First-principles data

compound  symmetry  system  experiment  theory  remark  result
MnRuNiAl  F-43m, #216  -  -  GGA-PBEsol  -  minimum optical phonon frequency ω_min at the Γ point (imaginary modes negative) 207.7 cm^-1
roquesite (CuInS2)  -  -  volume = 21.22 Å³/atom (diffraction)  PET-MAD-S 1.6 (machine-learned potential)  -  V/N 21.2 A^3/atom
LaBiFeAlO6  R3, #146  -  -  TPSS  not the ground state; doubtful: it includes the strain energy of another functional's geometry  E_f -2.26 eV atom⁻¹
Ag2InGaTe4  I-4  -  -  rev-vdW-DF2  -  V/N 33.4 A^3/atom
Ca3P2O8  C2/m, #12  -  Ca3P2O8 (R-3m): highest zone-centre phonon = 1095 cm⁻¹ (powder, Raman)  GGA-PBEsol  doubtful: it relaxed to a cell whose proportions differ from the given one's by over 8%; without LO-TO splitting  top zone-centre optical mode 1073 cm^-1
Ge2C  Imm2, #44  -  -  TM  -  theoretical bandgap energy 0.00 eV
Al4Ga2SbAs5  R3  -  -  MACE-MPA-0 (machine-learned potential)  -  E_f -0.38 eV atom⁻¹
NaCdP  P4/nmm, #129  -  -  HSE06  -  crystallographic density Dx 4.144 g/cm³; average distance from each atom to its closest neighbor 2.769 Å; length of lattice vector a 4.341 Å; length of lattice vector c 7.076 Å; ⟨d⟩ from the Cd site to its 4 NNs 2.705 Å
Li2GaScO4  P2/m, #10  -  -  HSE06  -  minimum optical phonon frequency ω_min at the Γ point (imaginary modes negative) 118.2 cm^-1
CaAu2Ga3  P6/mmm  -  -  GGA-PBEsol  -  electronic DOS in a window of about ±0.2 eV centered on the Fermi energy 0.301 states/eV per atom; ħω_p (directional average) 6.683 eV; ħω_p,ab 6.493 eV; c-axis unscreened plasma energy 7.047 eV; ρ0λ averaged over transport directions 11.86 10⁻¹⁶ Ω m²; (ρλ)_ab 11.83 10⁻¹⁶ Ω m²
LaYV2O8  I-4m2, #119  -  -  GGA-PBEsol  -  isotropic shear modulus μ (Hill approximation) 41.45 GPa; VRH Young's modulus 112.0 GPa; highest Gamma-point phonon wavenumber of the calculated cell 891.9 cm^-1; LaVO4–YVO4 mixing energy (I41/amd endmembers as reference) 15.64 meV per atom; Poisson's ratio from the Hill-averaged bulk and shear moduli 0.351; longitudinal acoustic velocity (polycrystalline average) 6.324 km s⁻¹
Cu2Ga2SeTe3  C2  -1.2% biaxial strain in the (001) plane  -  PET-OMat-S (machine-learned potential)  without LO-TO splitting  top zone-centre optical mode 213 cm^-1
CsTlCu2Br3Cl  P1, #1  (001)-plane biaxial strain: +2.4%  -  GGA-PBEsol  without LO-TO splitting  top zone-centre optical mode 365 cm^-1
Hg4Zn4Se3S5  P1, #1  -  -  HSE06  -  theoretical bandgap energy 1.39 eV
Rh5Pt  P4/mmm, #123  -  -  r²SCAN  -  V/N 14.0 A^3/atom
ordered Si0.5Ge0.5S2  I41/a, #88  -  -  r²SCAN+D3(BJ)  -  V/N 21.5 A^3/atom